Computed values

α-cristobalite silica [No. 92] was studied in DFT-PBEsol, where its E − E(C2221) equals -0.46 meV per atom.
Within r2SCAN+SOC, ThCu2Sn2 [No. 129] is found to have a volume of 20.8 Å^3/atom.
Within DFT-PBEsol, TaMn6Al3As3 [No. 187] ((0001) biaxial strain, ε = -3.6%) is found to have a cell parameter a of 4.780 Å, a c-axis length of 8.329 Å, a D_calc of 8.225 g cm⁻³, an average distance from each atom to its closest neighbor of 2.461 Å, a minimum first-shell coordination distance d_min of Ta of 2.723 Å and a longest center-to-vertex distance in the Ta coordination polyhedron of 3.136 Å.
AgV2Sb3 [No. 115] was studied in PET-OMat-S (machine-learned potential), where its volume equals 19.8 Å^3/atom.
CsO (cesium peroxide) [No. 71] ((100) biaxial strain, ε = +1%) was studied in DFT-PBEsol, where its cell parameter a equals 4.254 Å, its lattice constant b equals 6.421 Å, its c-axis length equals 7.520 Å, its D_calc equals 4.816 g cm⁻³, its average distance from each atom to its closest neighbor equals 2.204 Å and its minimum first-shell coordination distance d_min of Cs equals 2.913 Å. As measured, CsO (Immm) has a = 4.322, b = 6.43, c = 7.517 Å (diffraction, on the paper's own axes). As measured, unstrained CsO (Immm) has a density of 4.74 g/cm³ (powder, X-ray density).
Cu3Au-type TiPt3 ((110) biaxial strain, ε = +1%) was studied in DFT-PBE (remark: doubtful: the k-mesh, or the interpolation on it, may be too coarse), where its DOS near E_F (about ±0.2 eV) equals 0.335 states/eV per atom.
HfGe3O8 [No. 71] was studied in DFT-PBE (remark: without LO-TO splitting), where its top zone-centre optical mode equals 821 cm⁻¹.
Within PBE0@PBE, GaYN2 [No. 156] is found to have a calculated electronic band gap of 2.76 eV.